Computed values

tetragonal Li2CdSnTe4 [No. 82]
functional: r²SCAN
mean electron mass: 0.48 m_e

cubic ScPtCuZn [No. 216]
functional: HSE06
lowest optical phonon at the zone centre (negative if imaginary): 90.92 cm⁻¹

trigonal MgZn5O6 [No. 164], under an applied pressure of 6 GPa
functional: PBEsol
volume: 9.3 Å³/atom

FrTl2NbS4 [I-42m], +1.6% uniaxial strain along [110]
functional: r²SCAN
lattice constant a: 7.788 Å
lattice constant c: 8.617 Å
density: 5.423 g/cm³
mean distance to the nearest neighbour: 2.657 Å
shortest distance from Tl to its first shell of neighbours: 3.125 Å
longest distance from Tl to its first shell of neighbours: 3.163 Å

cubic IrPt3Sn8 [No. 221]
functional: r²SCAN
highest zone-centre vibration of the computed cell: 187.4 cm⁻¹

tetragonal Cs4Cu3AgPo4 [No. 121]
functional: r²SCAN
remark: doubtful: the cell and its end members may not have kept one structure
energy of mixing from CsAgPo and CsCuPo in the P4/nmm structure: 6.553 meV/atom

trigonal BaSrPt2As2 [No. 164]
functional: MACE-MPA-0 (machine-learned potential)
shear modulus (Hill average): 32.01 GPa
Young's modulus (Hill average): 83.33 GPa
elastic constant C11: 140.0 GPa
elastic constant C12: 79.59 GPa
elastic constant C13: 31.14 GPa
elastic constant C33: 95.79 GPa

trigonal CaCd2Sb2 [No. 164]
functional: r²SCAN
remark: doubtful
mean electronic relative permittivity: 13.45
mean lattice thermal conductivity at 300 K: 2.039 W/(m K)
lattice thermal conductivity across the c axis at 300 K: 2.192 W/(m K)
lattice thermal conductivity along the c axis at 300 K: 1.733 W/(m K)
mean lattice thermal conductivity at 300 K with a single isotope of each element: 2.048 W/(m K)
long-wavelength refractive index (mean over directions): 3.668
experimental value: thermal conductivity 1.06 W/(m K) (295 K, less the electrons' part, measured total less a negligible Wiedemann-Franz part)